First-principles data

* Cu9Ag in C2/m: DFT-r2SCAN V/N 12 Å³/atom
* GdPb3 in Pm-3m: DFT-r2SCAN V/N 29 Å³/atom; vs lab value: volume 28.13 Å³/atom (diffraction)
* Mg2SnGeN4 in Pc: DFT-HSE06 V/N 13 Å³/atom
* Pr3Cu4Si4 in Immm: DFT-r2SCAN V/N 18 Å³/atom